{"compound": "TiO2-II", "space_group": "Pbcn", "system": "+2.4% uniaxial strain along [010], other dimensions held", "method": "HSE06", "calculated band gap [eV]": 4.13, "observed": "TiO2 (Pbcn): band gap 3.18 eV (powder, nanostructure, valence-loss EELS and UV-VIS diffuse reflectance)"}
{"compound": "tin dibromide", "space_group": "C2/m, no. 12", "system": "under 8 GPa pressure", "method": "HSE06", "calculated band gap [eV]": 1.47, "observed": "SnBr2 (Pnma) at ambient pressure: band gap 3.4 eV"}
{"compound": "KAlO2", "space_group": "Pna21", "method": "r²SCAN+rVV10", "calculated band gap [eV]": 4.72}
{"compound": "ZnYGaSe2STe", "space_group": "P1, no. 1", "system": "cell parameters taken from ZnInGaSe2STe", "method": "HSE06", "calculated band gap [eV]": 2.65}
{"compound": "zinc carbodiimide", "space_group": "I-42d, no. 122", "system": "under 4 GPa pressure", "method": "HSE06", "calculated band gap [eV]": 5.00, "observed": "ZnCN2 (I-42d) at ambient pressure: band gap 4.32 eV (indirect gap)"}
{"compound": "H2InCl5", "space_group": "P1, no. 1", "system": "cell parameters taken from H2GaCl5", "method": "HSE06+D3(BJ)", "calculated band gap [eV]": 4.94}
{"compound": "NbVS3Te", "space_group": "P3m1", "method": "HSE06+D3(BJ)", "calculated band gap [eV]": 0.00}
{"compound": "Ca2Rh3P", "space_group": "R-3m", "method": "PBEsol", "calculated band gap [eV]": 0.00}
{"compound": "SrHfO3", "space_group": "Cmcm", "system": "+1.5% biaxial strain in the (010) plane", "method": "HSE06", "calculated band gap [eV]": 5.50, "observed": "unstrained SrHfO3 (cubic perovskite, Pm-3m): band gap 6.1 eV"}
{"compound": "NbSe2H", "space_group": "R3m, no. 160", "method": "DSH", "calculated band gap [eV]": 1.97}
{"compound": "PbGe5", "space_group": "P-4m2", "method": "HISS", "calculated band gap [eV]": 0.00}
{"compound": "SrBrI", "space_group": "P4/nmm, no. 129", "method": "revM11", "calculated band gap [eV]": 9.20, "observed": "SrBrI (Pnma): optical gap 5.7 eV (78 K)"}
{"compound": "La2RuAg", "space_group": "P21/m, no. 11", "method": "BEEF-vdW", "calculated band gap [eV]": 0.00}
{"compound": "ordered Sn0.6Ge0.4", "space_group": "R3m, no. 160", "method": "optB88-vdW", "calculated band gap [eV]": 0.00}
{"compound": "Rb2KInBr4", "space_group": "P2/m, no. 10", "method": "HSE06", "calculated band gap [eV]": 3.93}
{"compound": "Zn3S2Te", "space_group": "Imm2, no. 44", "method": "r2SCAN", "calculated band gap [eV]": 1.68}
{"compound": "ScYIr4", "space_group": "F-43m", "method": "r2SCAN", "calculated band gap [eV]": 0.00}
{"compound": "CaRu2BGe2", "space_group": "P4/mmm", "method": "SOGGA", "calculated band gap [eV]": 0.00}
{"compound": "K2NaOBr", "space_group": "P4/mmm, no. 123", "method": "PBEsol", "calculated band gap [eV]": 1.22}
{"compound": "NiPd4Al5", "space_group": "P4/mmm, no. 123", "method": "r2SCAN", "calculated band gap [eV]": 0.00}
{"compound": "Cs2TlInBr4", "space_group": "P2/m, no. 10", "method": "GW (G0W0@r²SCAN)", "calculated band gap [eV]": 4.45}
{"compound": "Ga2TeSe", "space_group": "R3m", "system": "-1.5% biaxial strain in the (0001) plane", "method": "HSE03", "calculated band gap [eV]": 1.53, "observed": "GaTe0.5Se0.5 (alloy, monoclinic, C2/m): band gap 1.8 eV (nanostructure, photoluminescence)"}
{"compound": "tungsten dioxydichloride", "space_group": "Pmc21, no. 26", "system": "-2% (100) biaxial strain", "method": "rVV10", "calculated band gap [eV]": 1.64, "observed": "unstrained WO2Cl2 (Cc): band gap 2.8 eV (UV-vis diffuse reflectance)"}
{"compound": "ScZnRhO4", "space_group": "Imma, no. 74", "system": "+0.75% (100) biaxial strain", "method": "PBEsol", "calculated band gap [eV]": 0.60}